{"compound": "BiSbTe3", "system": "neutral antisite Bi on the Sb sublattice (Bi_Sb) in a sheet, 20 atoms per supercell", "method": "PBE+D3(BJ)", "electron affinity [eV]": 4.36}
{"compound": "MgCdSSe", "space_group": "P3m1", "system": "(11-20) surface plane, 8.3 Å thick film", "method": "BLYP", "electron affinity [eV]": 3.49}
{"compound": "cadmoselite (cadmium selenide)", "system": "(10-10) surface plane, 18.7 Å thick film", "method": "HSE06@PBE", "electron affinity [eV]": 4.45, "measured": "CdSe (P63mc): electron affinity = 4.95 eV (approximate value)"}
{"compound": "boron nitride", "space_group": "P-6m2", "system": "free-standing 2D crystal, 3L", "method": "rev-vdW-DF2", "electron affinity [eV]": 1.56, "measured": "BN (cubic, F-43m): electron affinity = -0.3 eV"}
{"compound": "SiTe2", "space_group": "I-42d", "system": "(110) surface, 11.1 Å film", "method": "GGA-PBE", "electron affinity [eV]": 4.45}
{"compound": "W2Mo2S5Te3", "space_group": "Cm", "system": "free-standing 2D crystal, 1-layer-thick film", "method": "GGA-PBE", "remark": "doubtful", "electron affinity [eV]": 3.05}
{"compound": "Al2NP", "space_group": "R3m", "system": "(11-20) surface plane, 10.3 Å thick film", "method": "HSE", "electron affinity [eV]": 3.76}
{"compound": "tungsten disulfide", "space_group": "P63/mmc", "system": "free-standing 2D crystal, 3L", "method": "HSE", "electron affinity [eV]": 3.82, "measured": "WS2 (R3m): electron affinity = 3.62 eV (film, 1 layer, inverse photoemission with UPS)"}
{"compound": "BiSbSTe2", "space_group": "C2/m", "system": "free-standing 2D crystal, 2L", "method": "PBE+D3(BJ)", "electron affinity [eV]": 4.38}
{"compound": "wurtzite mercury sulfide", "system": "(11-20) surface plane, 10.4 Å thick film", "method": "GGA-PBEsol", "remark": "doubtful: the cells may differ in a second way, such as a distortion that only some of them made, so their differences needn't come from the stated change", "electron affinity [eV]": 4.30}
{"compound": "TiO2", "system": "(001) film, about 9 Å thick, with Se for the outermost O", "method": "r²SCAN", "electron affinity [eV]": 5.02}
{"compound": "InAlPSb", "space_group": "R3m", "system": "(11-20) surface plane, 8.4 Å thick film", "method": "GGA-PBEsol", "electron affinity [eV]": 3.95}